Computed values

compound & symmetry & case & method & remark & result & expt. \\
\hline
AgAuSn2 & P-3m1 & - & r²SCAN & - & density of states N(E) averaged over approximately E_F ± 0.2 eV 0.362 states/eV per atom; average electron speed at the Fermi level 10.59 10⁵ m/s & - \\
wurtzite CdSe & P63mc & +2.25% shear strain between [11-20] and [1-100] & LDA & without LO-TO splitting & highest phonon wavenumber at q = 0 (without LO–TO splitting) 193 1/cm & - \\
Ga5N6Sc & R3 & - & PBEsol & - & CBM effective mass 0.21 mₑ & - \\
Mg4O7Zn3 & Imm2 & +2% equibiaxial strain in (010) & PBE & - & lattice parameter along the a axis 3.096 angstrom; cell length b 4.210 angstrom; c 21.65 angstrom; ρ_calc 4.771 g/cm³; mean distance to the closest neighbouring atom 2.105 angstrom; minimum first-shell coordination distance d_min of O 2.105 angstrom & - \\
GaN4Y3 & P-43m & - & r²SCAN & - & m_h* (harmonic average over directions) 1.482 mₑ & - \\
Cl2MoP2V & P-6m2 & - & LDA & - & theoretical band-gap energy 0.0 eV & - \\
HfO6Sr2Ta & P4/mmm & - & PBE & - & average volume per atom 14 Å^3/atom & - \\
Fe2PtNi9 & P4/mmm & - & PBEsol & - & density of states N(E) averaged over approximately E_F ± 0.4 eV 1.071 states/eV per atom; degree of spin polarisation around E_F -50.88 %; largest local spin magnetic moment μ_spin 2.827 Bohr magnetons & - \\
body-centered cubic Ta & - & - & PET-MAD-S 1.6 (machine-learned potential) & - & bulk elastic modulus 136 GPa & bulk modulus = 196.3 GPa (bcc, polycrystal, 298 K) \\
ordered InGa0.5Al0.5Se3 & P-6m2 & - & MACE-MPA-0 (machine-learned potential) & - & average volume per atom 25 Å^3/atom & - \\
AgLa3S7Si & P6_3 & ε_[0001] = -0.75%, uniaxial & PET-OMat-S (machine-learned potential) & - & average volume per atom 23 Å^3/atom & unstrained AgLa3S7Si (P63): volume = 22.67 Å³/atom (293 K, diffraction) \\
Ir2Hg2O7 & Fd-3m & - & MACE-MPA-0 (machine-learned potential) & without LO-TO splitting & highest phonon wavenumber at q = 0 (without LO–TO splitting) 607 1/cm & - \\
ordered In0.5Ga0.5P0.5As0.5 & P3m1 & -1.6% equibiaxial strain in (0001) & GFN1-xTB (tight binding) & - & strain energy E_s 4.943 meV atom⁻¹; average in-plane normal stress (+ tensile, − compressive) -2.072 GPa & - \\
α-Ga & - & -3.6% equibiaxial strain in (001) & SevenNet-0 (machine-learned potential) & doubtful: it relaxed to a cell whose proportions differ from the given one's by over 8%; without LO-TO splitting & highest phonon wavenumber at q = 0 (without LO–TO splitting) 188 1/cm & unstrained Ga (Cmce): highest zone-centre phonon = 246 cm⁻¹ (Raman scattering) \\
HfN3TiZr & P3m1 & - & SCAN & doubtful: it includes the strain energy of another functional's geometry & enthalpy of formation -2.0 eV per atom & - \\
Co2O4Si & Fd-3m & -3% equibiaxial strain in (001) & PBE & - & total magnetic moment per atom 0.9 μ_B/atom & - \\
Ni3Ag3Sn2 & P4mm & - & r²SCAN & - & density of states N(E) averaged over approximately E_F ± 0.2 eV 0.537 states/eV per atom & - \\
CuGaSSe & P3m1 & - & r2SCAN+D3(BJ)-ATM & - & density of states N(E) averaged over approximately E_F ± 0.2 eV 0.497 states/eV per atom & - \\
Cl4Na2Ni & I4_1/amd & antiferromagnetic order between adjacent (001) planes & PBEsol & - & largest local spin magnetic moment μ_spin 1.425 Bohr magnetons; E − E(FM start) 5.09 meV per Ni atom & - \\
CNb2Si & P4/mmm & +1% equibiaxial strain in (001) & r²SCAN & - & density of states N(E) averaged over approximately E_F ± 0.2 eV 0.510 states/eV per atom; average electron speed at the Fermi level 5.962 10⁵ m/s & - \\
ordered Mg0.25Cd0.375Zn0.375O & P3m1 & ε_[0001] = +1.2%, uniaxial & PBEsol & doubtful: the gap is so narrow that the bands may be inverted & CBM effective mass 0.12 mₑ & - \\
ordered Ta0.5Nb0.5N & C2/m & ε_[100] = -1.6%, uniaxial & CHGNet 0.3.0 (machine-learned potential) & - & strain energy E_s 0.563 meV atom⁻¹; σ_uniaxial (tensile > 0) -1.012 GPa & - \\
ordered SrZr0.5Hf0.5O3 & Cm & - & PBEsol & doubtful & m_h* (harmonic average over directions) 1.322 mₑ & - \\
In2NP & P-4m2 & on the lattice of In2NAs & MACE-MPA-0 (machine-learned potential) & without LO-TO splitting & highest phonon wavenumber at q = 0 (without LO–TO splitting) 371 1/cm & - \\